{"formula": "L10 AgAu", "sg": "P4/mmm, No. 123", "case": "uniaxial strain ε = +2% along [100]", "xc": "DFT (PBE)", "density of electronic states g(E) within roughly 0.2 eV on either side of the Fermi level [states/eV per atom]": 0.285, "average Fermi velocity [10⁵ m/s]": 12.44, "ΔE vs. the undeformed cell [meV atom⁻¹]": 0.765, "σ (uniaxial, tension positive) [GPa]": 0.575}
{"formula": "MnS", "sg": "P6_3/mmc, No. 194", "xc": "LDA (VWN)", "remark": "not the ground state", "density of electronic states g(E) within roughly 0.2 eV on either side of the Fermi level [states/eV per atom]": 0.615, "spin polarisation of the electronic states near the Fermi level [%]": -22.50, "maximum site-projected spin moment [μB]": 1.893, "expt.": "MnS (α, Fm-3m): ordered moment 5 μB (for Mn, low temperature, neutron diffraction)"}
{"formula": "RuCoNi2Si8", "sg": "Cm", "xc": "DFT (r2SCAN)", "density of electronic states g(E) within roughly 0.4 eV on either side of the Fermi level [states/eV per atom]": 0.262}
{"formula": "Ge2Sb2Se5", "sg": "Cm", "case": "+1.6% biaxial strain in the (010) plane, other dimensions held", "xc": "optB88-vdW", "theoretical band-gap energy [eV]": 0.17}
{"formula": "GaAlNP", "sg": "Pmm2, No. 25", "case": "(001) biaxial strain, ε = -1%", "xc": "DFT (PBE)", "remark": "doubtful", "density of electronic states g(E) within roughly 0.2 eV on either side of the Fermi level [states/eV per atom]": 0.049}
{"formula": "L10 NiFe", "sg": "P4/mmm", "case": "-2% biaxial strain in the (001) plane", "xc": "DFT (r2SCAN)", "density of electronic states g(E) within roughly 0.2 eV on either side of the Fermi level [states/eV per atom]": 0.527, "average Fermi velocity [10⁵ m/s]": 5.571, "spin polarisation of the electronic states near the Fermi level [%]": -48.63, "maximum site-projected spin moment [μB]": 2.802, "expt.": "unstrained Fe0.5Ni0.5 (alloy, Fm-3m): ordered moment 2.6 μB (for Fe, neutron diffraction and magnetometry)"}
{"formula": "ordered Sn0.5Ge0.5Te", "sg": "Pmn2_1, No. 31", "xc": "rVV10", "unit-cell edge length a [Å]": 4.400, "lattice constant b [Å]": 12.26, "cell parameter along the c axis [Å]": 4.747, "density ρ [g/cm^3]": 5.792, "mean NN distance [Å]": 2.912, "min. Te–1NN distance [Å]": 2.807}
{"formula": "MoPt2-type VNi2", "case": "uniaxial strain ε = -1% along [100]", "xc": "DFT (r2SCAN)", "lowest optical-branch frequency at the BZ center (negative for an imaginary mode) [cm-1]": 187.3}
{"formula": "BaPbNb2O6", "sg": "P4/mmm, No. 123", "case": "fixed BaPbTi2O6 cell", "xc": "DFT (r2SCAN)", "remark": "doubtful", "density of electronic states g(E) within roughly 0.2 eV on either side of the Fermi level [states/eV per atom]": 0.261}
{"formula": "rock salt CdTe", "sg": "Fm-3m, No. 225", "xc": "PW91+SOC", "density of electronic states g(E) within roughly 0.2 eV on either side of the Fermi level [states/eV per atom]": 0.476, "average Fermi velocity [10⁵ m/s]": 4.833}
{"formula": "AuAg2CuIn", "sg": "R3m, No. 160", "case": "pressure: 4 GPa", "xc": "DFT (PBEsol)", "theoretical band-gap energy [eV]": 0.00}
{"formula": "MgZn2O3", "sg": "P3m1", "case": "at 16 GPa", "xc": "rev-vdW-DF2", "theoretical band-gap energy [eV]": 1.43, "expt.": "MgZn2O3 (alloy, P63mc): band gap 3.99 eV (film, optical transmission)"}
{"formula": "Li2GeO3", "sg": "Cmc2_1, No. 36", "case": "(001) biaxial strain, ε = -2.4%", "xc": "HSE06@PBE", "theoretical band-gap energy [eV]": 5.63, "expt.": "unstrained Li2GeO3 (Cmc21): optical gap 6.0 eV"}
{"formula": "ordered NbW0.5Mo0.5", "sg": "Pmm2, No. 25", "case": "(001) plane strained biaxially by +2%, remaining dimensions unchanged", "xc": "MACE-MPA-0 (machine-learned potential)", "ΔE vs. the undeformed cell [meV atom⁻¹]": 22.02, "mean in-plane stress σ∥ (positive = tensile) [GPa]": 9.775}
{"formula": "Ga2BAs3", "sg": "P3m1", "xc": "DFT (r2SCAN)", "remark": "without LO-TO splitting", "highest optical phonon frequency at Γ [cm-1]": 644}
{"formula": "Ag2Se", "sg": "I4/mmm, No. 139", "xc": "PBE+D3", "ΔEf [eV per atom]": -0.01, "expt.": "Ag2Se (P212121): formation enthalpy -42.8 kJ/mol (at 298 K, by solid-state galvanic cell measurements)"}